Computed values

Crystal; Space group; Case; Functional; Volume [Å3/atom]; measured
monoclinic SSe4Sn3; C2/m; nonmagnetic calculation; r²SCAN+rVV10; 32.4; -
monoclinic CuO3V; C2/m; -; r²SCAN+U; 11.9; -
double perovskite Ca3O6W; -; -; r²SCANh; 12.8; volume 12.91 Å³/atom (diffraction)
trigonal Al5Co4Si; P3m1; -; r²SCAN; 13.0; -
tetragonal Cu3Zr2; I4/mmm; -; r²SCAN; 16.1; -
rhombohedral Cs2F24K6Rb6Si4Te3; R-3m; -; r²SCAN; 22.7; -
triclinic AsCaGe16Mg15N31; P1; -; r²SCANh; 12.0; -
orthorhombic CsF2NbO5W; Pmn2_1; -; r²SCAN+rVV10; 15.6; -
Rh5Ru2O12; P-1; -; r²SCAN; 10.7; -
orthorhombic SSeV; Imma; -; GGA-PBEsol; 17.4; -
monoclinic BaCaLi4N6Si2Sr; C2; -; r²SCAN; 12.3; -
tetragonal CuN32Ni15Th16; I4/m; -; r²SCAN; 12.8; -